Simulation summary

| compound | space group | system | lab value | theory | remark | result |
|---|---|---|---|---|---|---|
| Zr2La2O7 | C2/m, No. 12 | - | Zr2La2O7 (Fd-3m): Young's modulus 236.2 GPa (polycrystal, 95.5% dense, pulse-echo), longitudinal speed of sound 6.371 km/s (polycrystal, 98.75% dense, ultrasonic reflection), transverse speed of sound 3.72 km/s (polycrystal, 98.75% dense, ultrasonic reflection); Zr2La2O7 (pyrochlore, Fd-3m): shear modulus 94.2 GPa (ceramic, 298 K, fully dense value, ultrasonic pulse-echo), Poisson's ratio 0.268 (298 K, ultrasonic pulse-echo) | r2SCAN meta-GGA | - | arithmetic mean of the Voigt and Reuss shear moduli 22.65 GPa; VRH Young's modulus 63.03 GPa; Poisson's ratio (Hill) 0.391; speed of sound (longitudinal, polycrystalline) 5.169 km s⁻¹; aggregate shear-wave velocity VS 2.185 km s⁻¹ |
| Al3CuPtNi | Pmm2, No. 25 | under an applied pressure of 5 GPa | - | DFT-LDA | - | mean density of states in a window of roughly ±0.2 eV centred on EF 0.419 states/eV per atom |
| Zr3Pt2NiGe3 | P3m1 | - | - | HSE06 hybrid DFT | - | ρ_calc 9.367 g/cm^3; ⟨dNN⟩ 2.584 angstrom; lattice parameter along the a axis 4.284 angstrom; cell length c 10.49 angstrom; d_avg (Zr site to first-shell neighbours) 2.741 angstrom |
| Cu3BiS4 | I-42m | - | - | DFT-LDA | - | mean density of states in a window of roughly ±0.2 eV centred on EF 0.614 states/eV per atom |
| AgLa5S8 | I-4, No. 82 | biaxially strained by +0.8% in the (100) plane | - | HSE06 hybrid DFT | - | effective mass of electrons 0.72 m_e |
| Zr5Al2B3 | R-3m | on the lattice of Zr5Al2C3 | - | HSE06 hybrid DFT | - | mean density of states in a window of roughly ±0.2 eV centred on EF 0.491 states/eV per atom |
| Sr2Zn4GeSi3 | P-4m2 | - | - | PET-MAD-S 1.6 (machine-learned potential) | - | atomic volume 19.3 Å^3/atom |
| Al3Cu3Pt | R3m, No. 160 | - | - | PET-MAD-S 1.6 (machine-learned potential) | - | wavenumber of the lowest-lying optical phonon at the Brillouin zone centre (negative if imaginary) 56.44 cm⁻¹ |
| OsK2Br6 | Fm-3m, No. 225 | - | volume 30.35 Å³/atom (diffraction) | DFT (PBEsol) | - | atomic volume 29.4 Å^3/atom |
| RuLi5O4 | C2/m, No. 12 | - | - | HSE06 hybrid DFT | - | computed electronic band gap 2.73 eV |
| NpSi3 | P4/mmm, No. 123 | biaxially strained by +2.4% in the (001) plane | - | HSE06 hybrid DFT | - | mean density of states in a window of roughly ±0.4 eV centred on EF 0.419 states/eV per atom; maximum site-projected spin moment 3.258 μ_B; energy relative to the unstrained structure 12.85 meV atom⁻¹; average in-plane stress (σxx + σyy)/2 (tensile > 0) 4.458 GPa |
| Ag3BiSe4 | I-42m | - | - | DFT (PBEsol) | - | mean density of states in a window of roughly ±0.2 eV centred on EF 0.570 states/eV per atom |
| Mg2CdI6 | C2/m | at 4 GPa | - | DFT-LDA | - | effective mass of electrons 0.40 m_e |
| Sr2CoAl | R3m | on the lattice of Sr2PdAl | - | DFT-LDA | - | mean density of states in a window of roughly ±0.2 eV centred on EF 0.955 states/eV per atom; average electron speed at the Fermi level 3.062 10⁵ m/s |
| Ag2NiFe | P4mm, No. 99 | - | - | PBEsol+DMFT | - | largest persistent d-electron local moment in the paramagnet 2.491 μ_B; largest instantaneous d-electron local moment 2.707 μ_B |
| Sn8AuNi7 | P-3m1, No. 164 | - | - | r2SCAN meta-GGA | - | ΔHf -0.19 eV atom⁻¹ |
| BaLaFeSnO6 | Pc | spins alternating (001) planes | - | r2SCAN meta-GGA | - | maximum site-projected spin moment 4.022 μ_B; energy difference E − E(FM start) -38.78 meV per Fe atom |
| HgSn2Cd2Te5 | P-1, No. 2 | 44% unlike-species pairs, P-1 ordering | - | r2SCAN meta-GGA | - | atomic volume 29.6 Å^3/atom |
| HgSbAs | P3m1, No. 156 | - | - | rev-vdW-DF2 | doubtful | average electron speed at the Fermi level 8.355 10⁵ m/s |
| InNi2Gd2 | P4/mbm, No. 127 | - | - | r2SCAN meta-GGA | - | ΔHf -0.45 eV atom⁻¹ |
| LaAgW2O8 | I-4 | +0.5% uniaxial strain along [110] | - | DFT (PBEsol) | - | energy relative to the unstrained structure 0.042 meV atom⁻¹; uniaxial tensile stress (negative in compression) 0.292 GPa |
| Sc2Se2Te | Immm, No. 71 | biaxially strained by +1% in the (001) plane | - | r2SCAN meta-GGA | - | atomic volume 27.4 Å^3/atom |
| cubic perovskite SnCaO3 | - | - | a = 3.8 Å (diffraction); SnCaO3 (perovskite type, Pnma): density 5.572 g/cm³ (X-ray cell volume) | HSE06 hybrid DFT | - | ρ_calc 5.314 g/cm^3; ⟨dNN⟩ 2.173 angstrom; lattice parameter along the a axis 4.013 angstrom; ⟨d⟩ from the Sn site to its 6 NNs 2.006 angstrom |
| C18H10Te4 | P-1, No. 2 | - | - | HSE06+D3(BJ) | - | atomic volume 12.6 Å^3/atom |
| Nb5W4 | I4/mmm | -0.5% biaxial strain in the (001) plane | - | LAK | - | mean density of states in a window of roughly ±0.2 eV centred on EF 0.787 states/eV per atom |
| Rb2MgIBr3 | Immm | - | - | PET-MAD-S 1.6+D3(BJ) (machine-learned potential) | - | wavenumber of the lowest-lying optical phonon at the Brillouin zone centre (negative if imaginary) 15.89 cm⁻¹ |
| AlCo7 | Fm-3m, No. 225 | biaxially strained by +0.75% in the (001) plane | - | r2SCAN meta-GGA | - | mean density of states in a window of roughly ±0.2 eV centred on EF 0.643 states/eV per atom; near-EF spin polarization -56.54 %; maximum site-projected spin moment 1.895 μ_B |
| Y4STe5 | C2/m, No. 12 | - | - | DFT (PBEsol) | - | atomic volume 31.1 Å^3/atom |
| B5N2Sb3 | Cm | - | - | optPBE-vdW | - | mean density of states in a window of roughly ±0.2 eV centred on EF 0.099 states/eV per atom |
| Li2Pb2STeF2 | P4mm, No. 99 | - | - | B3LYP | - | strong-absorption onset (α = 10 μm⁻¹) 3.827 eV; reflectivity at 589 nm 19.71 %; index of refraction n for 589 nm light 2.597; k at 589 nm 0.000; index of refraction n for 193 nm light 1.861; k at 193 nm 2.055 |
| AgGaTe2 | I-42d | at 2 GPa | AgGaTe2 (I-42d) at ambient pressure: volume 29.51 Å³/atom (diffraction) | HSE06 hybrid DFT | - | atomic volume 29.6 Å^3/atom |
| SnIr7 | Fm-3m, No. 225 | - | - | DFT (PBEsol) | - | wavenumber of the lowest-lying optical phonon at the Brillouin zone centre (negative if imaginary) 90.21 cm⁻¹ |